Computed values

* ZnAlSbI(0001) surface [P-3m1, #164]: DD-RSH-CAM, with the vacuum from r²SCAN+rVV10 ionisation energy (DD-RSH-CAM) 4.41 eV, electron affinity (EA) from the DD-RSH-CAM hybrid functional 2.97 eV
* rubidium barium mercury fluoride (Rb2BaHgF6) [P21, #4]: r2SCAN volume 20.5 Å³ per atom
* UPt5 [F-43m]: r2SCAN volume 17.3 Å³ per atom
* Si–S–Si(O) dimer terminated by H (left) and CH3 (right) at +1% strain: Quantum ESPRESSO (PBE, equivalent core) O 1s CLS -1.18 eV, left-atom Si 2p core level shift 0.65 eV, right-atom Si 2p core level shift 1.28 eV
* Zr2N2Se [P-3m1, #164]: r²SCAN, with faces that PET-OMat relaxed and DFT didn't energy of formation for a particle size of 5 nm, from surface slabs optimised solely by an ML potential -1.767 eV atom⁻¹
* InSbO4(11-1) surface [P2/c, #13]: r²SCAN+rVV10 ionization potential 7.53 eV
* RbKSi2H6 [R-3m, #166]: HSE06 computed electronic band gap 3.30 eV
* cerium oxide (CeO) [Fm-3m, #225], (100)-oriented surface: PBE work function Φ 2.22 eV
* IrPS [Pca21, #29]: r2SCAN ΔE_f -0.89 eV atom⁻¹
* HgCd2Br6 [R-3m]: r²SCAN+rVV10 volume 29.0 Å³ per atom
* PbVO3Cl [C2/m, #12]: HSE06 computed electronic band gap 2.68 eV [experiment: PbVO3Cl (Pnma): band gap 2.25 eV (powder, diffuse reflectance)]
* Cs2WO4 [Pnma]: DD-r²SCANH with spin-orbit coupling computed electronic band gap 8.52 eV
* strontium cerium nitride (SrCeN2) [R-3m, #166]: r²SCAN+rVV10 ΔE_f -1.46 eV atom⁻¹
* ZrSbF7 [P21]: the learned potential PET-MAD, at its own relaxed structure and not DFT's MLIP-optimized volume 16.07 Å³ per atom, energy of formation from structural optimisation using only a machine-learning force field -3.288 eV atom⁻¹, energy above the convex hull after relaxation with a machine-learned potential alone 62 meV per atom
* praseodymium nickel germanide (PrNiGe) [I41md, #109]: PBEsol (remark: 4f moments left out) net magnetic moment μ 0.00 μB/atom
* Y-Ni compound YNi [Pm-3m, #221], (210)-oriented surface, without spin polarization: PBE surface formation energy 1.29 J/m2
* calcium gallium nitride (CaGaN) [P4/nmm, #129]: r²SCAN+rVV10 net magnetic moment μ 0.00 μB/atom
* KAs4O6I [P6/mmm]: HSE06 computed minimum direct band gap 4.19 eV
* BN: monolayer hexagonal BN with 2 O added, and 1 B and 2 N removed, structure 8e085f: our DFT code (PBEsol) E − E_initial -2.78 eV
* hafnium titanium nickel phosphide (HfTiNi2P2) [Pmn21, #31], face: (1 2 0): r²SCAN, with faces that PET-OMat relaxed and DFT didn't energy of formation for a particle size of 5 nm, from surface slabs optimised solely by an ML potential -0.942 eV atom⁻¹
* WC-type ZrS: r2SCAN mass density 5.72 g/cm3, atomization energy per atom 6.18 eV atom⁻¹, D(E_F) 0.071 per eV per atom
* BeSO4 [I-4, #82]: r²SCAN+rVV10 net magnetic moment μ 0.00 μB/atom
* Pb2Cd(BO3)2 [P-3, #147]: vdW-DF3-opt2 volume 15.9 Å³ per atom
* Pt-Cu-Ga compound Pt3Cu2Ga [P63/mcm, #193]: PBEsol ΔE_f -0.29 eV atom⁻¹